According to HSE06, a (11-20)-oriented surface of MgHgSeTe [R3m, rhombohedral] (11.1 Å slab) has a computed smallest direct gap of 1.725 eV. As measured, CdCl2 (R-3m) has a band gap of 6.4 eV (single crystal, near-normal-incidence reflectance). According to PBEsol+D3, CdCl2 [R-3m, rhombohedral] has a computed smallest direct gap of 3.691 eV. Experimentally, bulk In2O3 (bixbyite, Ia-3) has a band gap of 2.9 eV (direct). At the HSE06 level, a (0001)-oriented surface of corundum-type In2O3 [R-3c, rhombohedral] (4.8 Å slab) shows a computed smallest direct gap of 2.624 eV. At the PBE0@PBE level, SrMg2N2 [P-3m1] shows a computed smallest direct gap of 3.416 eV. At the PBEsol+D3(BJ) level, the (11-20) surface of KSr2AsI2 [P-6m2] (9.0 Å film) shows a computed smallest direct gap of 0.946 eV. When bulk SnS2 (P-3m1) is measured, the smallest direct gap is 2.88 eV (optical measurement). According to HSE06, a sheet of 2H-SnS2 [P-3m1, trigonal] (2 ML) has a computed smallest direct gap of 2.573 eV. According to HSE06@PBE, the (11-20) surface of In3P2As [P3m1] (6.3 Å film) has a computed smallest direct gap of 1.509 eV. At the HSE06@PBE level, a sheet of HfSSe [P3m1, trigonal] (3 ML) shows a computed smallest direct gap of 2.513 eV. At the LDA level, a sheet of CdPSe3 [R-3, rhombohedral] (2 ML) shows a computed smallest direct gap of 1.430 eV. According to HSE06@PBE, a sheet of In2GaAlSe6 [Cm, monoclinic] (2 ML) has a computed smallest direct gap of 1.827 eV. At the r2SCAN+rVV10 level, a sheet of SnBiSbTe4 [R3m, rhombohedral] (number of layers: 1) shows a computed smallest direct gap of 0.951 eV. At the LDA level, GaAlSb2 [R3m] shows a computed smallest direct gap of 0.235 eV.